Benchmark for Yb4As2O (I4/mmm)

Lattice constant a. Calculations give 4.475 Å with hybrid DFT (HSE06). In the lab it is 4.562 Å.

Lattice constant c. Calculations give 15.2 Å with hybrid DFT (HSE06). Experiment gives 15.44 Å.